Simulation summary

According to r2SCAN+U, beta-Ni2As2O7 in C2/m has a volume of 12 Å^3/atom. When Ni2As2O7 (P1) is measured, the volume is 11.44 Å³/atom (295 K, diffraction). At the DD-r2SCANH with spin-orbit coupling level, ZrIBr in R3m, No. 160 shows a computed band-gap energy of 1.1 eV. According to r²SCAN, Sc$_7$U$_2$S$_{10}$ in Pm, No. 6 has a density ρ of 5.01 g/cm^3, a ΔE vs. competing phases of 25 meV atom⁻¹, a cohesive energy per atom of 5.69 eV per atom and a density of states at the Fermi level of 0.54 per eV per atom. At the r2SCANh level, K$_2$MnCl$_5$ in P4/mmm, No. 123 shows a computed smallest direct band-gap energy E$_g$,dir of 1.94 eV and a density ρ of 2.23 g/cm^3. According to r2SCAN+rVV10, Tl$_3$W$_2$Br$_9$ in Cm, No. 8 has a net spin moment of 0.0 Bohr magnetons per atom. According to r2SCAN+rVV10, Ba$_2$AuBi in Fm$\bar{3}$m, No. 225 has a density ρ of 7.97 g/cm^3, a ΔE vs. competing phases of 24 meV atom⁻¹ and a cohesive energy per atom of 3.73 eV per atom. According to r²SCAN, Hf$_2$Ni$_2$Bi in Cmmm, No. 65 has a ΔH$_f$ of -0.4 eV per atom. According to r2SCAN+rVV10, Ba$_3$AlS$_4$Cl in Pnma, No. 62 has a ΔH$_f$ of -2.3 eV per atom. At the r²SCAN level, Ca$_6$Cu$_2$Sn$_2$Se$_9$ in R$\bar{3}$m, No. 166 shows a computed band-gap energy of 1.6 eV. At the r2SCAN+rVV10 level, MgPdF$_6$ in R$\bar{3}$, No. 148 shows a net spin moment of 0.0 Bohr magnetons per atom. According to GGA-PBE, ZrTi$_2$O$_3$ in P$\bar{6}$2m, No. 189 has a bulk modulus B$_0$ of 201 GPa. According to HSE, FrLaS$_2$ in R3m, No. 160 has a computed band-gap energy of 3.5 eV. At the HSEsol level, CsCuTe in P6$_3$/mmc, No. 194 shows a ΔH$_f$ of -0.7 eV per atom. At the r2SCAN+rVV10 level, LiInTeSe in I2$_1$2$_1$2$_1$, No. 24 shows a ΔH$_f$ of -0.9 eV per atom. According to HSE, GaTi2TaO8 in Pmmm has a computed smallest direct band-gap energy E$_g$,dir of 2.89 eV. According to r²SCAN, La$_2$MnGe$_4$ in Amm2, No. 38 has a largest site-resolved magnetic moment of 3.46 Bohr magnetons, a net magnetization of 0.00 T, a magnitude of the spin polarisation of the Fermi-level density of states of 0.0 % and a ferromagnetic stabilization energy relative to the lowest competing magnetic order of -30 meV per magnetic atom.